Fe3Ga4 (C2/m): theory against experiment

### Net moment
| source | value | notes |
|---|---|---|
| DFT-r2SCAN | 0 μB/atom | calculated |
| experiment | 0.643 μB/atom | at a low temperature, from the saturation magnetisation, on a single crystal |

### Density
| source | value | notes |
|---|---|---|
| DFT-r2SCAN | 7.73 g/cm³ | calculated |
| experiment | 7.58 g/cm³ | Fe3Ga4 type, monoclinic, direct density measurement |